DFT results

According to PBE, ordered Ga0.8Al0.2As (11-20) (R3m) (6.1-Å-thick slab) has a theoretical Eg^dir of 0.607 eV. In the lab, Ga0.8Al0.2As (alloy, F-43m) shows a band gap of 1.76 eV (film, low temperature, -400 mV bias, photocurrent onset).
At the HSE06@PBE level, wurtzite magnesium selenide (10-10) (3.7-Å-thick slab) shows a theoretical Eg^dir of 4.074 eV. Measurements on bulk MgSe (zinc blende, F-43m) find a band gap of 4.05 eV (300 K).
At the PBE+D3 level, the (11-20) surface of ZnGeN2 (R3m) (9.5 Å film) shows a theoretical Eg^dir of 0.315 eV. Measurements on bulk ZnGeN2 (Pna21) find a band gap of 3.2 eV.
According to PBE0@PBE, ZnMg2O3 (001) (I4/mmm) (6.3-Å-thick slab) has a theoretical Eg^dir of 5.383 eV.
At the rev-vdW-DF2 level, ordered WS1.5Se0.5 (Pm) shows a theoretical Eg^dir of 1.304 eV.
At the HSE06@PBE level, ordered PbSe0.5Te0.5 (110) (P4mm) (6.3-Å-thick slab) shows a theoretical Eg^dir of 1.478 eV. Measurements on bulk PbSe0.5Te0.5 (alloy, Fm-3m) find a band gap of 0.3 eV (300 K, optical gap).
At the HSE06 level, ordered Hf0.5Ti0.5O2 (Pmma) shows a theoretical Eg^dir of 3.668 eV.
At the PBE0@PBE level, a 2D form of WTe2 (tungsten telluride) (R3m) (number of layers: 4) shows a theoretical Eg^dir of 1.994 eV.